First-principles data

Kr in Fm-3m | LDA | volume: 37.8 Å^3/atom
Al5Ag3PtIr in P4mm | r2SCAN+rVV10 | DOS near E_F (about ±0.2 eV): 0.275 states/eV per atom
Mn4V3Si in R-3m | PBEsol | a-axis lattice constant: 3.982 Å | unit-cell parameter c: 19.62 Å | ρ: 7.410 g/cm^3 | average nearest-neighbor distance: 2.420 Å | smallest first-neighbour distance of vanadium: 2.407 Å | longest V bond length in the first coordination shell: 2.860 Å
Cu3Ag4Co in P3m1, +0.75% biaxial strain in the (10-10) plane | PBEsol+DMFT | theoretical VBM–CBM gap: 0.00 eV
Ga2CoRh4Mg in P4/mmm, +3.6% shear strain between [001] and [110] | LDA | magnetization M: 0.38 μB per atom
NiO2 in Fm-3m | r2SCAN+rVV10 | ρ: 5.992 g/cm^3 | average nearest-neighbor distance: 2.013 Å | a-axis lattice constant: 4.650 Å | minimum distance from Ni to any other atom: 2.013 Å
In9AgNi5 in P31m, +2% biaxial strain in the (0001) plane | SOGGA | DOS near E_F (about ±0.4 eV): 0.339 states/eV per atom
PtCo in Pnma | MACE-MPA-0 (machine-learned potential) | volume: 13.5 Å^3/atom; vs measured: PtCo (P4/mmm): volume = 13.34 Å³/atom (diffraction)
Fe2Co5 in C2/m | SevenNet-0 (machine-learned potential) | minimum optical phonon frequency ω_min at the Γ point (imaginary modes negative): 111.7 cm⁻¹
CdPb4S2Te3 in Cm, at 4 GPa | r2SCAN | hole conductivity effective mass (directional harmonic mean): 0.186 m_0
GaZn3Pt10Y2 in Amm2 | r2SCAN | DOS near E_F (about ±0.4 eV): 0.350 states/eV per atom
Sr3N2 in C2/m, -1.5% uniaxial strain along [100] | PBEsol | electron band mass: 0.23 m_0
Mn6Mo2CrSi3 in C2/m | r2SCAN | formation energy from the elements: -0.05 eV per atom
Ga2Al2CoFe2 in Fmmm, -1.5% biaxial strain in the (001) plane | PBEsol | DOS near E_F (about ±0.2 eV): 0.473 states/eV per atom | strain energy E_s: 7.322 meV/atom | half-trace of the in-plane stress tensor (compression negative): -5.973 GPa
FeTaTi2 in P4/mmm | LAK | DOS near E_F (about ±0.2 eV): 0.710 states/eV per atom | Fermi-surface average of v_F: 3.517 10⁵ m/s
BrI in Cmcm, started as Cmcm | r2SCAN+D3(BJ) | formation energy from the elements: -0.34 eV per atom; vs measured: BrI (Cmc21): formation enthalpy = -10.3 kJ/mol (298 K)
Al2SrAs2 in R-3m | RPA@r2SCAN | formation energy from the elements: -0.84 eV per atom
BiNa2SbO4 in C2 | GW (G₀W₀@HSE06) | theoretical lowest direct bandgap: 2.590 eV
MoV4Ge3 in I4/mcm | r2SCAN | ρ: 7.672 g/cm^3 | average nearest-neighbor distance: 2.490 Å | a-axis lattice constant: 9.554 Å | unit-cell parameter c: 4.909 Å | mean V-site bond distance (CN = 15): 2.867 Å
AgTlSe in P4/nmm | TPSS | theoretical VBM–CBM gap: 0.25 eV
Ba3As2S8 in P-3m1 | r2SCAN | volume: 27.0 Å^3/atom
NbHf2Te6 in P-31m, P-31m order with 33% unlike pairs | HSE06+D3(BJ) | theoretical VBM–CBM gap: 0.00 eV
RbLaO2 in R-3m | WC | hole conductivity effective mass (directional harmonic mean): 1.254 m_0
Cu3Pt in P4/nmm, +2.4% biaxial strain in the (001) plane, other dimensions held | LDA | DOS near E_F (about ±0.2 eV): 0.523 states/eV per atom
Pt3Zn3Rh2 in C222 | r2SCAN | DOS near E_F (about ±0.2 eV): 0.782 states/eV per atom
In2B2As3P in Fmm2 | r2SCAN | volume: 19.7 Å^3/atom
PtCs2F6 in Fm-3m, on the lattice of Cs2NiF6 | PBEsol (remark: doubtful) | hole conductivity effective mass (directional harmonic mean): 9.044 m_0
Mg2GdCu in I4/mmm, on the lattice of Mg2GdAg | MACE-MPA-0 (machine-learned potential) | B_0: 37 GPa
Ge2Te5 in C2/m, +5.4% shear strain between [100] and [010] | optPBE-vdW | strain energy E_s: 4.090 meV/atom | shear stress σ_s: 0.710 GPa
Na3SbTe4 in Cmmm | r2SCAN | ρ: 4.734 g/cm^3 | average nearest-neighbor distance: 3.103 Å | a-axis lattice constant: 10.27 Å | cell length b: 12.71 Å | unit-cell parameter c: 3.767 Å | mean Na-site bond distance (CN = 6): 3.236 Å
Pb4MgS3Se2 in I4/mmm | PET-OMAD-S (machine-learned potential) | B_0: 47 GPa
AlCuTi4 in P4/mmm, +1.5% biaxial strain in the (110) plane, other dimensions held | EAM (force field) | strain energy E_s: 3.504 meV/atom | half-trace of the in-plane stress tensor (compression negative): 2.213 GPa